[r2SCAN+D3(BJ)] Sb2Se2Te (R-3m), at 0.5 GPa: volume = 28.4 Å³/atom; vs measured: Sb2Se2Te (R3m) at ambient pressure: volume 28.79 Å³/atom (diffraction)